DFT results

PBE gives PtCu5 (space group P-3m1) (remark: doubtful: it includes the strain energy of another functional's geometry) an E_f of -0.02 eV atom⁻¹.

PW91 gives a 2D sheet of Mo2SeS3 (uniaxial Δa/a0 = +0.8%, with a the shortest lattice vector) a directional harmonic mean hole mass ⟨1/mh*⟩⁻¹ of 0.593 m₀.

In experiments on Co (Fm-3m), the Young's modulus is 199.7 GPa (β (fcc), 298 K) and the C11 is 225 GPa (298 K). In experiments on Co (P63/mmc), the shear modulus is 76.3 GPa. revPBE predicts that Co (cobalt) (space group Fm-3m, no. 225) has a density of states within about 0.2 eV of the Fermi energy of 1.204 states/eV per atom, a mean Fermi velocity ⟨vF⟩ of 3.664 10⁵ m/s, a spin polarization near the Fermi level of -74.57 %, a shear modulus (VRH average) of 95.39 GPa, an E_Hill of 246.6 GPa and a c11 of 272.5 GPa.

Experiment gives unstrained NbB2 (P6/mmm) a band gap of 0 eV (a metal, no gap). PBE gives AlB2-type niobium diboride (space group P6/mmm, no. 191) (+1.5% uniaxial deformation along [1-100], cell otherwise fixed) a computed bandgap energy of 0.00 eV.

MACE-MPA-0 (machine-learned potential) predicts that Li2NbBiO6 (space group R3) has a cell volume per atom of 12.4 Å³/atom.

PET-OMat-S (machine-learned potential) predicts that TiMoN2 (space group P-6) (+1.5% biaxial strain in the (0001) plane) has an elastic strain energy of 8.134 meV atom⁻¹ and a direction-averaged in-plane stress σip (positive for tension) of 8.051 GPa.

As measured, AlCuO2 (P63/mmc) at ambient pressure has a volume of 9.99 Å³/atom (diffraction). PBEsol gives 2H-AlCuO2 (space group P63/mmc) (at 3 GPa) a cell volume per atom of 9.8 Å³/atom.

PBE gives In2GaP3 (space group Imm2) (+0.8% uniaxial strain along [010]) a directional harmonic mean hole mass ⟨1/mh*⟩⁻¹ of 0.161 m₀.

optB88-vdW gives CaCd2 (space group P6/mmm, no. 191) a cell volume per atom of 26.4 Å³/atom.

PBE gives Hf2CoPt3Si4 (space group P-4m2, no. 115) (+4.5% (001) biaxial strain) a cell volume per atom of 16.0 Å³/atom.

PW91 predicts that InGaPAs (space group Pmm2, no. 25) ((100) plane strained biaxially by +1%, remaining dimensions unchanged) has a computed bandgap energy of 0.00 eV.

PBE predicts that Sc2InN3 (space group I4/mmm, no. 139) (-2.25% uniaxial deformation along [001], cell otherwise fixed) has a nearest-neighbor distance averaged over all atoms of 2.210 Å, a shortest center-to-vertex distance in the Sc coordination polyhedron of 2.176 Å and a maximum first-shell bond length around scandium of 2.289 Å.

AM05 predicts that ZrN (zirconium mononitride) (space group P63/mmc, no. 194) (remark: doubtful) has a mean Fermi velocity ⟨vF⟩ of 4.778 10⁵ m/s.

As measured, CdO (rocksalt, Fm-3m) has a highest zone-centre phonon of 262 cm⁻¹ (infrared measurements). PBE gives wurtzite cadmium(II) oxide (remark: without LO-TO splitting) an ω_max(Γ) of 422 1/cm.

rSCAN predicts that SrCaNi4As4 (space group C2/m, no. 12) has a density of states within about 0.2 eV of the Fermi energy of 0.485 states/eV per atom.

In the lab, PbTe (Fm-3m) shows a band gap of 0.31 eV (direct). GW (G0W0@PBE) predicts that rocksalt lead(II) telluride (space group Fm-3m, no. 225) has a computed bandgap energy of 1.07 eV.

LDA gives GaB2N2P (space group P3m1, no. 156) a cell volume per atom of 9.4 Å³/atom.

Experiment gives BaTiO3 (P4mm) a volume of 12.86 Å³/atom (diffraction). PBEsol gives tetragonal perovskite BTO a cell volume per atom of 12.8 Å³/atom.

GFN1-xTB (tight binding) gives GeC7 (space group P-43m, no. 215) (-1% (001) biaxial strain) a cell volume per atom of 7.0 Å³/atom.

PBEsol gives Ir2Ni2SiGe3 (space group Pm, no. 6) (P = 12 GPa) a cell volume per atom of 13.2 Å³/atom.

rVV10 predicts that 211 MAX phase vanadium aluminum carbide (uniaxial strain ∥ [11-20]: +2.4%) has a cell volume per atom of 12.3 Å³/atom.

Experiment gives H2O (ice, P63/mmc) an optical gap of 7.4 eV (ultraviolet absorption edge). r2SCAN predicts that ice VIII (water) has a computed direct band gap of 6.058 eV.

PBEsol gives Ta2Nb5C7 (space group C2/m, no. 12) (C2/m atomic arrangement with 48% mixed pairs) a cell volume per atom of 11.0 Å³/atom.

PET-OMAD-S+D3(BJ) (machine-learned potential) predicts that InSbSe2Te (space group R3m, no. 160) has a wavenumber of the lowest-lying optical phonon at the Brillouin zone centre (negative if imaginary) of 61.54 1/cm.

PBEsol predicts that Li4Mg2SiSn (space group Cmm2, no. 35) (uniaxial strain ∥ [001]: -1%) has a maximum first-shell bond length around silicon of 3.427 Å and an average strain perpendicular to the loading direction of 0.332 %.

PBE gives TaNbCSi (space group R3m, no. 160) an E_f of -0.43 eV atom⁻¹.

r2SCAN predicts that Cd5Zn3S4Se4 (space group Cm, no. 8) has an E_f of -0.78 eV atom⁻¹.

PBEsol predicts that Mn2PtPd (space group Pmmm, no. 47) (remark: doubtful: it includes the strain energy of another functional's geometry) has an E_f of -0.40 eV atom⁻¹.

PBE gives Cu2ZrWO6 (space group R-3) an E_f of -1.90 eV atom⁻¹.

LDA gives LaIn3 (space group Pm-3m, no. 221) a density of states within about 0.2 eV of the Fermi energy of 0.516 states/eV per atom.

Measurements on ThOS (P4/nmm) find a volume of 17.66 Å³/atom (diffraction). LDA predicts that ThOS (thorium oxysulfide) (space group P4/nmm, no. 129) has a cell volume per atom of 17.1 Å³/atom.

LDA predicts that Cu2ClBr (space group R-3m, no. 166) has a ρ_calc of 6.211 g/cc, a nearest-neighbor distance averaged over all atoms of 2.507 Å, a lattice parameter a of 3.595 Å, a c-axis length of 17.37 Å and a mean Cu-site bond distance (CN = 6) of 2.532 Å.